Calculated properties

According to PET-OMat-S+D3(BJ) (machine-learned potential), MgGeO3 (P21/m, #11) has a volume of 12.1 A^3/atom. Experiment gives MgGeO3 (C2/c) a volume of 10.88 Å³/atom (293 K, diffraction).
At the rigid-ion Morse (force field) level, Sr2TiSnO6 (I4/m, #87) (remark: doubtful: the cell and its end members may not have kept one structure) shows an excess enthalpy over a mechanical mixture of I4/mcm SrTiO3 and I4/mcm SrSnO3 of -0.934 meV atom⁻¹.
According to DFT (r2SCAN), AgScSiSe4 (I-4, #82) has a lowest optical phonon frequency at Γ (imaginary shown as negative) of 42.73 cm-1, an orientationally averaged electronic relative permittivity εr,∞ of 6.612 and a long-wavelength refractive index n∞ averaged over polarisation directions of 2.571.
According to PET-MAD-S 1.6 (machine-learned potential), Sr2V2O7 (C2/m, #12) has a volume of 16.4 A^3/atom. Experimentally, Sr2V2O7 (P41) has a volume of 14.50 Å³/atom (diffraction).
At the DFT-PBEsol level, Cd4Hg2STe5 (P3m1, #156) shows a volume of 32.7 A^3/atom.
At the DFT-PBEsol level, Ca2Rh3As (R-3m) (+1% biaxial strain in the (0001) plane, other dimensions held) shows a lowest optical phonon frequency at Γ (imaginary shown as negative) of 92.81 cm-1.
At the MACE-MPA-0 (machine-learned potential) level, Zr2ReRh (P4/mmm, #123) shows a C44 of 53.89 GPa, a Poisson's ratio (Voigt–Reuss–Hill average) of 0.329, a polycrystalline longitudinal sound velocity of 5.171 km s⁻¹, a S-wave velocity of the polycrystalline material of 2.612 km s⁻¹ and a Debye temperature from elastic constants of 333.7 K.
According to DFT (r2SCAN), KScS2 (P-3m1) has a harmonic mean of the directional hole effective masses of 0.521 m₀.
According to DFT (r2SCAN), CsRbIn2I4 (C2) has a harmonic mean of the directional hole effective masses of 0.628 m₀, a highest Gamma-point phonon wavenumber of the calculated cell of 85.76 cm-1 and an excess enthalpy over a mechanical mixture of C2/c CsInI2 and C2/c RbInI2 of 4.480 meV atom⁻¹.
According to hybrid DFT (HSE06), Mg2OS (Pmmn, #59) (at 2 GPa) has a computed Eg of 4.35 eV.
According to hybrid DFT (HSE06), BeZn2Se3 (P3m1, #156) (at 1 GPa) has a lowest optical phonon frequency at Γ (imaginary shown as negative) of 51.65 cm-1.
At the r²SCAN-L level, AgSn2 (I4/mcm, #140) shows a ΔEf of 0.12 eV/atom.
According to hybrid DFT (HSE06), Ga2AsP (Cm, #8) has a computed Eg of 1.78 eV. In experiments on Ga2AsP (alloy, F-43m), the band gap is 2.0 eV (300 K).
At the PET-OMat-S (machine-learned potential) level, Ru2Ni3Ag (P4/mmm, #123) (in the Fe2Ni3Ag lattice) shows a lowest optical phonon frequency at Γ (imaginary shown as negative) of 100.2 cm-1.
At the PBE0 level, 1T-HfS2 (P-3m1) shows a computed direct gap Eg,dir of 3.598 eV.
At the DFT-PBEsol level, Mo2BP (P63/mmc, #194) shows a resistivity ρ at 300 K of 39.9 μΩ-cm.